Task: estimate the PBEsol result for β-gallium(III) oxide (-0.75% biaxial strain in the (010) plane).
Answer: ΔE vs. the undeformed cell 1.452 meV atom⁻¹ and mean in-plane stress σ∥ (positive = tensile) -2.629 GPa

Q: What does r2SCAN give for Heusler Co2FeGe in Fm-3m?
A: The net spin moment is 1.50 μ_B/atom.
In the lab, it shows a net moment of 1.44 μB/atom.

Task: estimate the TPSS result for copper(II) stannate in R-3 (remark: not the ground state).
Answer: mean density of states in a window of roughly ±0.2 eV centred on EF 0.860 states/eV per atom and maximum local spin moment 0.613 μB

Q: What does PET-OMAD-S (machine-learned potential) give for anatase-type stannic oxide?
A: The average volume per atom is 13.7 Å^3/atom.
Measurements on SnO2 (P42/mnm) find a volume of 11.92 Å³/atom (diffraction).

Task: estimate the PBE result for Ga2SbF in R-3m (remark: doubtful: it includes the strain energy of another functional's geometry).
Answer: formation enthalpy -0.61 eV atom⁻¹

Task: estimate the PBEsol result for ordered Si0.5Ge0.5 in P3m1 (-1.5% biaxial strain in the (11-20) plane).
Answer: average volume per atom 21.0 Å^3/atom

Task: estimate the BLYP result for a two-dimensional crystal of Sc2Se2Te (+0.75% biaxial strain in its plane) (remark: doubtful).
Answer: EA 4.62 eV

Q: What does MACE-MPA-0 (machine-learned potential) give for Na2Nb2O3Se3 in R3?
A: The lowest ω_opt(Γ) (< 0 if imaginary) is -67.63 cm^-1.

Q: What does LDA give for a sheet of HfZrN2Br2?
A: The mean nearest-neighbour (NN) spacing is 2.352 Å, the separation of the outermost nuclei along the surface normal is 6.457 Å, the lattice parameter a is 3.577 Å and the mean bond length between the Br site and its 12 nearest neighbours is 3.284 Å.

Task: estimate the PBEsol result for TiGe2O6 in C2 (+1.5% biaxial strain in the (001) plane).
Answer: average volume per atom 15.5 Å^3/atom

Task: estimate the MACE-MPA-0 (machine-learned potential) result for Y6WO12 in R-3.
Answer: average volume per atom 14.0 Å^3/atom
Measurements on Y6WO12 (R-3) find a volume of 13.48 Å³/atom (diffraction).

Q: What does HSE06@PBE give for MoSSe in P3m1 (+1.5% biaxial strain in the (0001) plane)?
A: The computed Eg^dir is 1.143 eV.

Q: What does PBE give for GaBP2 in R3m (-1% biaxial strain in the (0001) plane) (remark: without LO-TO splitting)?
A: The highest-frequency Γ mode without LO–TO splitting is 712 cm^-1.

Q: What does MACE-MPA-0+D3(BJ) (machine-learned potential) give for ordered ZnGa0.5Al1.5O4 in Cm (remark: without LO-TO splitting)?
A: The highest-frequency Γ mode without LO–TO splitting is 825 cm^-1.

Task: estimate the PBE result for Al3N2P in P3m1 (remark: doubtful: it includes the strain energy of another functional's geometry).
Answer: formation enthalpy -0.87 eV atom⁻¹

Task: estimate the PBE result for a sheet of SnGeSe4 (-1.2% biaxial strain in its plane) (remark: doubtful: the gap is so narrow that the bands may be inverted).
Answer: average electron effective mass 0.37 m_e